Task: estimate the MACE-MPA-0 (machine-learned potential) result for ordered MgTe0.2Se0.8 (Immm).
Answer: E_f -1.14 eV atom⁻¹

Task: estimate the PET-OMat-S (machine-learned potential) result for Pb4CdS2Se3 (R3m).
Answer: E_f -0.53 eV atom⁻¹

Q: What does r2SCAN meta-GGA give for Ga2Ni4ErLa (P-6m2)?
A: The E_f is -0.52 eV atom⁻¹.

Q: What does r2SCAN meta-GGA give for W6MoTa (Cmmm)?
A: The E_f is -0.05 eV atom⁻¹.

Q: What does DFT (PBEsol) give for Ga5Sc4Ba (P4/mmm)?
A: The E_f is -0.56 eV atom⁻¹.

Q: What does r2SCAN+rVV10 give for NbW5Ta6 (Immm)?
A: The E_f is -0.08 eV atom⁻¹.

Task: estimate the optB88-vdW result for C26H20N2O4S4 (C2/c) (remark: doubtful: it includes the strain energy of another functional's geometry).
Answer: E_f -0.17 eV atom⁻¹

Q: What does AM05 give for Zr3MgN (Pm-3m)?
A: The E_f is -0.78 eV atom⁻¹.

Q: What does SevenNet-l3i5 (machine-learned potential) give for Pd3CaSi2 (P6/mmm)?
A: The E_f is -0.79 eV atom⁻¹.

Q: What does DFT (PBEsol) give for CuSrAs (P63/mmc)?
A: The E_f is -0.81 eV atom⁻¹.

Q: What does HSE06 hybrid DFT give for Al10Cu2MoW3 (P4/mmm) (remark: doubtful: it includes the strain energy of another functional's geometry)?
A: The E_f is -0.22 eV atom⁻¹.

Task: estimate the DFT (PBEsol) result for TaPbNO2 (P4/mmm).
Answer: E_f -1.63 eV atom⁻¹

Q: What does rSCAN give for Lu2Pt2O7 (Fd-3m) (remark: doubtful: it includes the strain energy of another functional's geometry)?
A: The E_f is -2.27 eV atom⁻¹.

Task: estimate the HSE06 hybrid DFT result for ZnRuBa2N (P4/mmm).
Answer: E_f -0.25 eV atom⁻¹

Q: What does rMS-RPBEl give for GeBi6Te10 (R-3m) (remark: doubtful: it includes the strain energy of another functional's geometry)?
A: The E_f is -0.19 eV atom⁻¹.
As measured, GeBi6Te10 (R-3m) has a formation enthalpy of -312.8 kJ/mol, or -0.1907 eV/atom (powder, 298 K, EMF of concentration cells).

Task: estimate the r2SCAN meta-GGA result for ZrMo2SnSe8 (P2/m) (remark: doubtful: it includes the strain energy of another functional's geometry).
Answer: E_f -0.62 eV atom⁻¹